First-principles data

VRuNi2 (P4/mmm, No. 123) was studied in PBEsol (remark: without LO-TO splitting), where its top zone-centre optical mode equals 276 1/cm.
Within r2SCAN, 4H-zinc(II) sulfide (uniaxial strain ∥ [11-20]: +1%) (remark: without LO-TO splitting) is found to have a top zone-centre optical mode of 339 1/cm. Experiment gives unstrained ZnS (F-43m) a highest zone-centre phonon of 277.5 cm⁻¹ (16 K, Raman scattering).
Within r2SCAN+D3(BJ), titanium(I) fluoride (R-3m, No. 166) (at 3 GPa) (remark: without LO-TO splitting) is found to have a top zone-centre optical mode of 557 1/cm.
Within CHGNet 0.3.0 (machine-learned potential), copper germanium sulphide (Imm2, No. 44) (remark: without LO-TO splitting) is found to have a top zone-centre optical mode of 284 1/cm.
Ga5AlN2P4 (P3m1, No. 156) (+1.6% equibiaxial strain in (11-20)) was studied in PET-OMat-S+D3(BJ) (machine-learned potential) (remark: without LO-TO splitting), where its top zone-centre optical mode equals 588 1/cm.
Cu2HfTe3 (P2_1/m, No. 11) was studied in r2SCAN (remark: without LO-TO splitting), where its top zone-centre optical mode equals 200 1/cm.
Within PBEsol, SrAu2GeSn (Imm2) (remark: without LO-TO splitting) is found to have a top zone-centre optical mode of 222 1/cm.
Within r2SCAN, Ca2Na2SeTeF2 (P4mm, No. 99) (remark: without LO-TO splitting) is found to have a top zone-centre optical mode of 326 1/cm.